First-principles data

- Bi₂Si₂O₇ (space group C2/m), at 12 GPa: r²SCAN mean atomic volume 11.9 Å³/atom
- HfAuAl (space group F4̄3m), -0.5% isotropic strain within the (001) plane: LDA mean atomic volume 19.5 Å³/atom
- sulfurous oxychloride (SOCl₂) (space group P2₁/m): r2SCAN+D3(BJ) E_f -0.71 eV/atom
- PNO₂H₆ (space group C2/m): mTASK density of states within about 0.2 eV of the Fermi energy 0.516 states/eV per atom
- Ga₂STe₂ (space group Cc): GGA-PBEsol (remark: doubtful) static ε_r 13.1
- CsLaIn₂Br₆ (space group R3): WC mean atomic volume 40.6 Å³/atom
- wurtzite beryllium monoxide, under +2.25% shear between [11̄00] and [112̄0]: r²SCAN softest optical mode frequency at q = 0 (negative if unstable) 337.1 cm^-1, mean electronic dielectric constant ε_∞ 2.948, orientationally averaged refractive index in the long-wavelength limit 1.717; vs observed: unstrained BeO (bromellite (wurtzite type), P63mc): refractive index 1.719 (at 589 nm); unstrained BeO (wurtzite, P63mc): electronic permittivity 2.95
- InGa₃Sb₃As (space group Pm): GGA-PBEsol Voigt–Reuss–Hill shear modulus 28.62 GPa, aggregate Young's modulus Y (VRH) 72.48 GPa, largest normal-mode wavenumber at the simulation cell's Brillouin-zone center 243.2 cm^-1, ΔE_mix vs. Pm InGa₃Sb₄ and Pm InGa₃As₄ -2.963 meV/atom, polycrystalline Poisson's ratio ν (Hill average) 0.266, estimated Vickers hardness (empirical correlation) 4.322 GPa
- Sc2InS (space group C2/m): LDA density of states within about 0.4 eV of the Fermi energy 0.526 states/eV per atom
- GaAl2N3 (space group P-3m1), at 6 GPa: r²SCAN calculated band gap E_g 3.77 eV; vs observed: GaAl2N3 (alloy, P63mc): band gap 4.87 eV (film, optical transmittance and reflectance)
- In₃P₂As (space group P3̄m1), under uniaxial strain of +1% in the [0001] direction: r²SCAN density of states within about 0.2 eV of the Fermi energy 0.451 states/eV per atom, Drude plasma energy ħω_p averaged over directions 5.721 eV, ω_p (basal plane) 5.834 eV, free-carrier plasma energy in the c direction 5.488 eV, ρ_0λ averaged over transport directions 12.23 10⁻¹⁶ Ω m², ρλ figure of merit for basal-plane transport 11.93 10⁻¹⁶ Ω m²
- Ag₂InAlTe₂Se₂ (space group P1): MACE-MPA-0 (machine-learned potential) E_f -0.45 eV/atom
- Cr₂Mn (space group Cmcm), (010) biaxial strain, ε_∥ = +1.6%, ε_⊥ = 0: CHGNet 0.3.0 (machine-learned potential) strain energy 6.107 meV/atom, average in-plane stress (tensile positive) 4.958 GPa
- molybdenum dinitride (MoN₂) (space group P6₃/mmc), under uniaxial strain of +1.2% in the [112̄0] direction: r²SCAN average lateral strain -0.262 %
- TiCoGe (space group P-62m), +3.6% biaxial strain in the (0001) plane: LDA mean atomic volume 13.2 Å³/atom
- CaTlInBrCl₃ (space group Cm): optPBE-vdW E_f -1.74 eV/atom
- Ruddlesden-Popper Ba2SnO4 (space group I4/mmm): r²SCAN mean κ_lat (T = 300 K) 5.806 W m-1 K-1, κ_L perpendicular to c at 300 K 6.400 W m-1 K-1, lattice contribution to the c-axis thermal conductivity at 300 K 4.619 W m-1 K-1, orientation-averaged phonon thermal conductivity at 300 K for isotopically pure material 5.837 W m-1 K-1
- Cu₂HgSnS₄ (space group I4̄2m), +2% strain along [110], no Poisson relaxation: r²SCAN strain energy 2.990 meV/atom, applied uniaxial stress (σ > 0 for tension) 2.223 GPa
- CaNb2O6 (space group C2/m): r²SCAN ρ 4.311 g cm⁻³, average nearest-neighbor distance 1.914 Å, lattice constant a 9.989 Å, b 3.816 Å, lattice parameter c 7.228 Å, angle between the a and c axes of the conventional cell 115.9 °; vs observed: CaNb2O6 (fersmite, Pbcn): density 4.79 g/cm³ (natural mineral, about 6 wt% rare-earth oxides and 2 wt% TiO2)
- LuCo₂Ge₂ (space group I4/mmm), under uniaxial strain of +3% in the [001] direction: LDA mean atomic volume 14.7 Å³/atom
- Ga₅C₃N (space group P6₃mc): r²SCAN E_f 0.21 eV/atom
- Ti₄Bi₂Sb₅As (space group Amm2): GGA-PBEsol E_f -0.40 eV/atom
- SbTeSe4 (space group P2/m): r²SCAN ρ 5.775 g cm⁻³, average nearest-neighbor distance 2.685 Å, lattice constant a 5.414 Å, b 3.988 Å, lattice parameter c 7.557 Å, angle between the a and c axes of the conventional cell 95.05 °
- In3GaSbAs3 (space group Amm2), +3.6% biaxial strain in the (100) plane, other dimensions held: GGA-PBEsol softest optical mode frequency at q = 0 (negative if unstable) 44.57 cm^-1
- AuNiSb₂ (space group P3̄m1): GGA-PBEsol resistivity ρ at 300 K 11.6 μΩ·cm
- magnesium metasilicate (MgSiO₃) (space group R32): GGA-PBEsol softest optical mode frequency at q = 0 (negative if unstable) 217.3 cm^-1, mean electronic dielectric constant ε_∞ 3.307, mean κ_lat (T = 300 K) 16.65 W m-1 K-1, κ_L perpendicular to c at 300 K 14.90 W m-1 K-1, lattice contribution to the c-axis thermal conductivity at 300 K 20.15 W m-1 K-1, orientation-averaged phonon thermal conductivity at 300 K for isotopically pure material 16.84 W m-1 K-1; vs observed: MgSiO3 (Pbca): electronic permittivity 2.69 (along b, 60 K, polarised infrared reflectance); MgSiO3 (enstatite, Pbca): thermal conductivity 4.5 W/(m K) (298 K, average of literature measurements, mostly 20-35 C), thermal conductivity 4.34 W/(m K) (293 K)
- cubic indium mononitride, +0.8% isotropic strain within the (001) plane: r²SCAN strain energy 0.708 meV/atom, average in-plane stress (tensile positive) 1.040 GPa
- ScAl₅N₆ (space group P4̄m2): r²SCAN effective mass of electrons 0.57 m₀
- Hf₄PdHg (space group P4/mmm): SevenNet-l3i5 (machine-learned potential) Voigt–Reuss–Hill shear modulus 20.79 GPa, aggregate Young's modulus Y (VRH) 59.04 GPa, elastic tensor component C11 147.5 GPa, elastic tensor component C12 108.3 GPa, elastic tensor component C13 117.9 GPa, elastic tensor component C33 127.1 GPa
- CoNi₂Ag (space group R3̄m): GGA-PBEsol E_f 0.20 eV/atom
- BTaO₄ (space group F4̄3m): MS0 calculated E_g^dir 5.359 eV
- MnGa2Se4 (space group I-4): GGA-PBEsol softest optical mode frequency at q = 0 (negative if unstable) 70.28 cm^-1